{"compound": "ZnCN2", "space_group": "C2, #5", "method": "HSE06", "computed widest gap in the density of states around EF [eV]": 4.864, "computed HOMO-LUMO energy gap ΔEHL [eV]": 4.864, "measured": "ZnCN2 (I-42d): band gap 4.32 eV (indirect gap)"}